Calculated properties

ilmenite-type zinc tin trioxide, cadmium replacing tin, 25% Cd | evGW0@r2SCAN | theoretical maximum gap around the Fermi energy: 1.428 eV | theoretical energy gap between occupied and unoccupied states: 1.042 eV; vs lab value: undoped ZnSnO3 (R-3): optical gap 3.7 eV (at an unstated temperature, by optical absorption)
ilmenite-type zinc metatitanate, vanadium replacing zinc, 12.5% V | HSE06 | theoretical maximum gap around the Fermi energy: 2.770 eV | theoretical energy gap between occupied and unoccupied states: 1.835 eV | net spin magnetic moment per cell: 3 μ_B | maximum atom-resolved spin moment: 2.316 μ_B; vs lab value: undoped ZnTiO3 (R-3): band gap 3.1 eV
KB3H8 (P21/m), Zn substituting for B (4-fold site), 16.7% Zn | HSEsol | theoretical maximum gap around the Fermi energy: 3.740 eV | theoretical energy gap between occupied and unoccupied states: 1.599 eV | net spin magnetic moment per cell: 1 μ_B | maximum atom-resolved spin moment: 0.219 μ_B
NiSe2, neutral Se vacancy in a sheet, 36-atom cell | r2SCAN+SOC | theoretical maximum gap around the Fermi energy: 0.312 eV | theoretical energy gap between occupied and unoccupied states: 0.312 eV
double perovskite MgLa2GeO6, cadmium replacing magnesium, 1 in 4 | HSE06 | theoretical maximum gap around the Fermi energy: 5.896 eV | theoretical energy gap between occupied and unoccupied states: 5.896 eV
Cu2ZnSnO4 (C2/m), neutral antisite zinc on the tin sublattice, 32-atom cell | r2SCAN+D3(BJ) | theoretical maximum gap around the Fermi energy: 0.938 eV | theoretical energy gap between occupied and unoccupied states: 0.000 eV
Hf2PtS6 (P-3m1) | r2SCAN+rVV10 | theoretical maximum gap around the Fermi energy: 1.036 eV | theoretical energy gap between occupied and unoccupied states: 1.036 eV
Ba2HfSe4 (P21/m), sodium replacing barium (site 2 of 2), 12.5% Na | HSE06 | theoretical maximum gap around the Fermi energy: 2.791 eV | theoretical energy gap between occupied and unoccupied states: 0.000 eV
ordered In0.125Ga0.875P (Amm2), neutral gallium vacancy (site 2 of 4), 32-atom cell | r2SCAN | theoretical maximum gap around the Fermi energy: 1.479 eV | theoretical energy gap between occupied and unoccupied states: 0.000 eV
K2MoO3S (P-1), selenium replacing sulfur, 1 in 4 | DD-RSH-CAM | theoretical maximum gap around the Fermi energy: 5.684 eV | theoretical energy gap between occupied and unoccupied states: 5.684 eV
HfTi2SiO8 (P2), nitrogen replacing oxygen (next to 1 Si), 1 in 16 | RS-DDH | theoretical maximum gap around the Fermi energy: 3.131 eV | theoretical energy gap between occupied and unoccupied states: 3.131 eV | net spin magnetic moment per cell: 1 μ_B | maximum atom-resolved spin moment: 0.663 μ_B
Ba2SrCaS4 (P2/m), chlorine replacing sulfur (next to 3 Ba, 1 Ca and 2 Sr), 1 in 16 | HSE06 | theoretical maximum gap around the Fermi energy: 3.053 eV | theoretical energy gap between occupied and unoccupied states: 0.000 eV